| Formula | Symmetry | System | Functional | Remark | Result | experimental value |
|---|---|---|---|---|---|---|
| HfIrCoIn | Imm2, no. 44 | - | DFT (PBEsol) | - | total magnetic moment per atom 0.25 μB/atom | - |
| BiInSb₂Se₆ | Cm, no. 8 | - | r2SCAN+D4 | - | effective mass of electrons 0.24 m_0 | - |
| epsilon-Fe₅Al₈ | - | - | PBEsol+DMFT | - | largest persistent d-electron local moment in the paramagnet 1.320 Bohr magnetons; highest instantaneous on-site magnetic moment of the d electrons 2.057 Bohr magnetons | - |
| MnAg₃Se₄ | I-42m, no. 121 | - | r2SCAN+rVV10 | - | total magnetic moment per atom 0.26 μB/atom | - |
| MgZn₅S₃Te₃ | P3m1, no. 156 | antimony atom occupying a sulfur lattice site (Sb_S) (site 1 of 3), 1 out of 9 | DFT (PBEsol) | - | energy of substitution 2.15 eV | - |
| Y3VO7 | C2221 | neutral Y vacancy (6-fold site), 44-atom cell | HISS | - | theoretical largest spacing between adjacent energy levels near the Fermi level 2.896 eV; theoretical HOMO-LUMO energy gap ΔEHL 2.896 eV; total spin magnetic moment of the cell 3 Bohr magnetons; maximum local spin moment 0.824 Bohr magnetons | - |
| Ba₃Sc₂O₇ | I4/mmm, no. 139 | neutral barium-site vacancy (V_Ba) (12-fold site), 24-atom simulation cell | DFT (PBEsol) | - | near-Fermi-level density of states (DOS, window half-width ≈ 0.4 eV) 1.125 states/eV per atom | - |
| Sc₄C₃ | I-43d, no. 220 | germanium atom occupying a carbon lattice site (Ge_C), 1 out of 12 | MACE-MPA-0 (machine-learned potential) | - | energy of substitution 0.77 eV | - |
| orthorhombic MgGeN₂ | - | arsenic atom occupying a nitrogen lattice site (As_N) (site 2 of 2), 1 out of 16 | HSE06 hybrid DFT | - | theoretical largest spacing between adjacent energy levels near the Fermi level 3.111 eV; theoretical HOMO-LUMO energy gap ΔEHL 3.111 eV | MgGeN2 (Pna21): band gap 4.28 eV (film, optical transmittance) |
| Na₃AgAu₂C₆ | C2/m, no. 12 | - | DFT (PBEsol) | - | effective mass of electrons 0.28 m_0 | - |
| MgIr₄ | - | (110) surface slab, ~13 Å slab cut parallel to the {210} planes of the cubic parent structure | DFT (PBEsol) | - | theoretical bandgap 0.00 eV | - |
| YSc₂Al | P4/mmm, no. 123 | neutral antisite aluminum on the scandium sublattice (Al_Sc), 32-atom simulation cell | r2SCAN meta-GGA | - | near-Fermi-level density of states (DOS, window half-width ≈ 0.4 eV) 1.105 states/eV per atom | - |
| Ca2CuN2 | I4/mmm | neutral Cu-on-Ca antisite, 25-atom cell | DFT (PBEsol) | - | near-Fermi-level density of states (DOS, window half-width ≈ 0.4 eV) 0.508 states/eV per atom | - |
| VW₄Si₁₀(001) surface | Fmmm, no. 69 | 11.3 Å slab | r2SCAN+SOC | - | near-Fermi-level density of states (DOS, window half-width ≈ 0.2 eV) 0.453 states/eV per atom | - |
| HfZr3N4 | C2/m | - | SevenNet-0 (machine-learned potential) | - | shear modulus (VRH average) 98.35 GPa; Young's modulus (Voigt–Reuss–Hill average) 262.5 GPa; Poisson's ratio from the Hill-averaged bulk and shear moduli 0.335 | - |
| Zn4O3S | I-42m | (100) surface, 9.6 Å film | r2SCAN meta-GGA | - | mean nearest-neighbour (NN) spacing 1.932 Å; slab thickness d between the centres of the outermost atoms 7.962 Å; shortest interatomic contact 1.769 Å | - |
| Ag₂SbTe₂Se | Cm, no. 8 | neutral selenium-site vacancy (V_Se), 36-atom simulation cell | HSE06 hybrid DFT | doubtful: the average over energy may be far from the value at the Fermi level itself, and can even change the other way | near-Fermi-level density of states (DOS, window half-width ≈ 0.4 eV) 0.438 states/eV per atom | - |
| RuS | P4/nmm, no. 129 | nanosheet, 1L | r2SCAN+D3(BJ) | - | cleavage energy 0.49 J m⁻² | - |
| NbPdCu₄ | F-43m, no. 216 | neutral palladium-site vacancy (V_Pd), 24-atom supercell, elemental reference states | PET-MAD-S 1.6 (machine-learned potential) | - | energy of formation 3.63 eV | - |
| PbSn₃Te₂Se₂ | Cmmm, no. 65 | - | SG4 | - | atomic volume 29.1 Å³ per atom | - |
| MgPt₂Ni(100) surface | I4/mmm, no. 139 | 3.9 Å slab | HSE06 hybrid DFT | - | maximum local spin moment 1.271 Bohr magnetons | - |
| PtIn₅(100) surface | P2₁/m, no. 11 | 12.5 Å slab | r2SCAN meta-GGA | - | surface energy σ 0.57 J m⁻² | - |
| Ga₇AlTe₄Se₄ | P3m1, no. 156 | silicon atom occupying a gallium lattice site (Si_Ga) (site 5 of 7), 1 out of 21 | DFT-LDA | - | theoretical largest spacing between adjacent energy levels near the Fermi level 0.263 eV; theoretical HOMO-LUMO energy gap ΔEHL 0.000 eV | - |
| ordered GeS₀.₂₅Se₀.₇₅ | Pm, no. 6 | chlorine atom occupying a sulfur lattice site (Cl_S) (site 1 of 2), 1 out of 4 | DFT-LDA | doubtful: it includes the strain energy of another functional's geometry | energy of substitution 0.08 eV | - |
| Ba₆Ni₂S₃O₅ | C2, no. 5 | - | SCAN+rVV10 | - | maximum local spin moment 1.370 Bohr magnetons | - |
| YAgSSe(100) surface | P2₁, no. 4 | 12.5 Å slab | optPBE-vdW | - | theoretical bandgap 1.54 eV | - |
| Al₃B₂As₅(100) surface | Imm2, no. 44 | 7.4 Å slab | GAM | - | ionization energy 5.02 eV | - |
| Mg₃Ag₂Al₇ | R-3m, no. 166 | silicon atom occupying an aluminum lattice site (Si_Al) (7-fold site), 1 out of 28 | TASK | doubtful | near-Fermi-level density of states (DOS, window half-width ≈ 0.4 eV) 0.277 states/eV per atom | - |
| NaO₂Cl(001) surface | C2/c, no. 15 | 11.4 Å slab | HISS | - | theoretical direct band gap 5.439 eV | - |
| In₃Se₂ | Fdd2, no. 43 | neutral native selenium interstitial (Seᵢ), 30-atom supercell, In-rich conditions | DFT (PBEsol) | - | energy of formation 1.01 eV | - |
| delta′-Ti₂N | - | germanium atom occupying a titanium lattice site (Ge_Ti), 1 out of 20 | r2SCAN+D3(BJ) | - | near-Fermi-level density of states (DOS, window half-width ≈ 0.4 eV) 0.516 states/eV per atom | - |
| ZrAuGaSn | Pmmm, no. 47 | neutral antisite gold on the zirconium sublattice (Au_Zr), 32-atom supercell, elemental reference states | optPBE-vdW | doubtful: it includes the strain energy of another functional's geometry | energy of formation 2.29 eV | - |